DFT results

With LDA, we obtain for an aluminum atom occupying a silicon lattice site in titanium orthosilicate (TiSiO4) (space group #187) (1 of 6 replaced) a lattice parameter along the a axis of 5.581 Å, a c-axis lattice parameter of 9.080 Å, an average distance from the dopant site to its 4 nearest neighbors of 1.727 Å and a change in average atomic volume of 1.776 %.
With PBE, we obtain for a hafnium atom occupying a titanium lattice site in TiNiSi2 (space group #31) (with 12.5% hafnium) a lattice parameter along the a axis of 3.814 Å, a unit-cell edge length b of 5.554 Å, a c-axis lattice parameter of 5.012 Å, an average distance from the dopant site to its 11 nearest neighbors of 2.794 Å and a change in average atomic volume of 1.252 %.
With PBE, we obtain for Pt substituting for Co in CoNiSi4 (space group Pmmn) (1 in 4) a lattice parameter along the a axis of 3.852 Å, a unit-cell edge length b of 5.423 Å, a c-axis lattice parameter of 7.733 Å, an average distance from the dopant site to its 8 nearest neighbors of 2.477 Å and a change in average atomic volume of 3.607 %.
With PBEsol, we obtain for IrRhPd2 (space group #12) a lattice parameter along the a axis of 8.994 Å, a unit-cell edge length b of 2.715 Å, a c-axis lattice parameter of 4.703 Å, a mass density of 14.92 g/cm^3, a mean NN distance of 2.700 Å and a β angle of the conventional unit cell of 100.0 degrees.
With PBE+D3(BJ), we obtain for Ti2Sn2S7Se (space group #8) a lattice parameter along the a axis of 11.20 Å, a unit-cell edge length b of 7.085 Å, a c-axis lattice parameter of 6.285 Å, a mass density of 4.238 g/cm^3, a mean NN distance of 2.471 Å and a β angle of the conventional unit cell of 91.16 degrees.
Calculations on a 2D sheet of GST124 (GeSb2Te4) with PBEsol yield a lattice parameter along the a axis of 4.190 Å and a vertical distance between the top and bottom atoms of 10.92 Å.
Calculations on a molybdenum atom occupying a vanadium lattice site in calcium metavanadate (CaV2O6) (space group #12) (with 25% molybdenum) with PBE yield a lattice parameter along the a axis of 10.98 Å, a unit-cell edge length b of 3.736 Å, a c-axis lattice parameter of 7.213 Å, an average distance from the dopant site to its 5 nearest neighbors of 1.884 Å and a change in average atomic volume of 2.900 %.
With r2SCAN, we obtain for In substituting for Cu (5-fold site) in YBa2Cu3O7 (space group Pmmm) (8.33% In) a lattice parameter along the a axis of 3.832 Å, a unit-cell edge length b of 3.907 Å, a c-axis lattice parameter of 11.70 Å, an average distance from the dopant site to its 5 nearest neighbors of 2.076 Å and a change in average atomic volume of 1.947 %.
Calculations on rock-salt cesium chloride with PBE yield a lattice parameter along the a axis of 7.068 Å, a mass density of 3.166 g/cm^3, a mean NN distance of 3.534 Å and an average distance between Cs and its 6 nearest neighbours of 3.534 Å. Experimentally, it has a = 7.094 Å (B1, high-temperature form, above 470 C) and a density of 3.23 g/cm³ (halite type, high-temperature phase).
Calculations on a lead atom occupying a bismuth lattice site in Cu2GaBi (space group #187) (1 of 8 replaced) with PBEsol yield a lattice parameter along the a axis of 4.053 Å, a c-axis lattice parameter of 5.050 Å, an average distance from the dopant site to its 6 nearest neighbors of 2.698 Å and a change in average atomic volume of -0.311 %.
With PBEsol, we obtain for loellingite iron diarsenide a lattice parameter along the a axis of 5.259 Å, a unit-cell edge length b of 5.924 Å, a c-axis lattice parameter of 2.847 Å, a mass density of 7.701 g/cm^3, a mean NN distance of 2.332 Å and a separation of the closest pair of atoms of 2.332 Å. Measurements on it find a = 5.3, b = 5.984, c = 2.882 Å (diffraction, on the paper's own axes) and a density of 7.4 g/cm³ (loellingite).
With r²SCAN+D3(BJ), we obtain for Hf2SSe2Te (space group #6) a lattice parameter along the a axis of 6.376 Å, a unit-cell edge length b of 3.770 Å, a c-axis lattice parameter of 6.522 Å, a mass density of 7.147 g/cm^3, a mean NN distance of 2.631 Å and a β angle of the conventional unit cell of 91.19 degrees.
Calculations on HfWO4 (space group #4) with PBEsol yield a lattice parameter along the a axis of 5.036 Å, a unit-cell edge length b of 5.006 Å and a c-axis lattice parameter of 5.267 Å.
With PBE+D3(BJ), we obtain for W2Mo2S5Se3 (space group P3m1) a lattice parameter along the a axis of 3.198 Å and a c-axis lattice parameter of 24.68 Å.
With rev-vdW-DF2, we obtain for HfTaTe4 (space group #10) a lattice parameter along the a axis of 6.583 Å, a unit-cell edge length b of 3.793 Å, a c-axis lattice parameter of 6.743 Å, a mass density of 8.579 g/cm^3, a mean NN distance of 2.827 Å and a β angle of the conventional unit cell of 90.03 degrees.
With PBEsol, we obtain for SnSi4Ge5 (space group Cm) a lattice parameter along the a axis of 6.928 Å, a unit-cell edge length b of 4.002 Å and a c-axis lattice parameter of 16.56 Å.
With PBE, we obtain for TiGeSi (space group F222) a lattice parameter along the a axis of 4.936 Å, a unit-cell edge length b of 8.471 Å, a c-axis lattice parameter of 8.705 Å, a mass density of 5.423 g/cm^3, a mean NN distance of 2.598 Å and a separation of the closest pair of atoms of 2.596 Å.
Calculations on SnSSe (space group #186) with PBE+D3(BJ) yield a lattice parameter along the a axis of 3.754 Å, a c-axis lattice parameter of 11.78 Å, a mass density of 5.308 g/cm^3, a mean NN distance of 2.643 Å and a mean spacing of neighbouring layers of 5.891 Å.
With PBEsol, we obtain for NiSi (space group Pmmn) a lattice parameter along the a axis of 2.964 Å, a unit-cell edge length b of 3.263 Å, a c-axis lattice parameter of 4.677 Å, a mass density of 6.371 g/cm^3, a mean NN distance of 2.334 Å and a separation of the closest pair of atoms of 2.334 Å. Measurements on it find a = 3.021 Å (synchrotron powder XRD, on the paper's own axes). Measurements on NiSi (Pnma) find a density of 5.99 g/cm³.
Calculations on MnCoSn2 (space group #225) with PBEsol (remark: not the ground state) yield a lattice parameter along the a axis of 6.310 Å.
Calculations on BiSbSeTe2 (space group #160) with rev-vdW-DF2 yield a lattice parameter along the a axis of 4.280 Å, a c-axis lattice parameter of 30.05 Å, a mass density of 6.948 g/cm^3, a mean NN distance of 3.039 Å and a mean spacing of neighbouring layers of 10.02 Å.
Calculations on a nitrogen atom occupying an oxygen lattice site (site 1 of 2) in barium zirconate (BaZrO3) (space group #140) (1 of 18 replaced) with PBE yield a lattice parameter along the a axis of 5.990 Å, a c-axis lattice parameter of 8.472 Å, an average distance from the dopant site to its 2 nearest neighbors of 2.158 Å and a change in average atomic volume of 0.467 %.
With r2SCAN, we obtain for a boron atom occupying a silicon lattice site (site 7 of 8) in SiGe (space group #4) (1 of 16 replaced) a lattice parameter along the a axis of 11.01 Å, a unit-cell edge length b of 5.496 Å, a c-axis lattice parameter of 11.01 Å, an average distance from the dopant site to its 4 nearest neighbors of 2.115 Å and a change in average atomic volume of -2.636 %.
With PBE, we obtain for an indium atom occupying a cadmium lattice site (site 2 of 2) in Cd2MnS3 (space group #156) (with 25% indium) (remark: not the ground state) a lattice parameter along the a axis of 4.126 Å, a c-axis lattice parameter of 10.27 Å, an average distance from the dopant site to its 4 nearest neighbors of 2.674 Å and a change in average atomic volume of 2.341 %.